Formula & Space group & System & Functional & Result & observed \\
\hline
P-phase NaNbO3 & - & - & HSE06+D3 & cell volume per atom 11 Å^3/atom & volume 11.88 Å³/atom (diffraction) \\
B32 LiIn & - & - & r2SCAN+rVV10 & cell volume per atom 20 Å^3/atom & volume 19.53 Å³/atom (diffraction) \\
β-Ga2O3 & C2/m & - & BEEF-vdW & calculated energy band gap 2.0 eV & band gap 4.85 eV (β) \\
Tl2CdSnSe4 & I-42m & - & r2SCANh & cell volume per atom 29 Å^3/atom & - \\
layered LiCoO2 & - & - & r2SCAN+D4 & unit-cell edge length a 2.803 angstrom; c-axis length 13.880 angstrom & a = 2.816, c = 14.08 Å (powder X-ray diffraction) \\
Cs2Cd3Te4 & Ibam & - & r2SCANh & calculated energy band gap 2.7 eV & band gap 2.45 eV (single crystal, direct, undoped) \\
AgSbO3 & Fd-3m & on the r2SCAN structure & DD-r2SCANH with spin-orbit coupling & calculated energy band gap 3.0 eV & band gap 2.3 eV (powder, spectroscopic ellipsometry) \\
matlockite-type BiOI & - & - & HSE06+D3 & highest phonon frequency as q → 0 including the nonanalytic term 523 cm⁻¹ & - \\
rock-salt LaN & Fm-3m & - & r2SCANh & calculated direct gap Eg^dir 0.75 eV & - \\
YAlO3 perovskite & - & - & revPBE & cell volume per atom 11 Å^3/atom & YAlO3 (P63/mmc): volume 12.34 Å³/atom (diffraction) \\
Ba8Sn4S15 & Pca21 & - & PBE0 & cell volume per atom 29 Å^3/atom & - \\
alpha-NaVO3 & C2/c & - & vdW-DF2 & cell volume per atom 15 Å^3/atom & NaVO3 (Cc): volume 13.74 Å³/atom (diffraction) \\
A-type La2O3 & - & - & HSEsol, Reuss's bound, as under hydrostatic pressure & incompressibility 123 GPa & bulk modulus 102 GPa (powder, high-pressure X-ray diffraction) \\
Ca1 H2 O2 & P-3m1 & - & LAK & calculated direct gap Eg^dir 4.80 eV & - \\
rock-salt LiCl & Fm-3m & on the r2SCAN structure & G₀W₀@r2SCAN & calculated direct gap Eg^dir 9.55 eV & band gap 9.4 eV (rock salt, mostly low-temperature values) \\
MoPt2-type VPt2 & - & - & DFT (LDA) & unit-cell edge length a 2.688 angstrom; unit-cell parameter b 3.759 angstrom; c-axis length 8.244 angstrom & a = 2.724, b = 8.302 Å (X-ray powder diffraction, on the paper's own axes) \\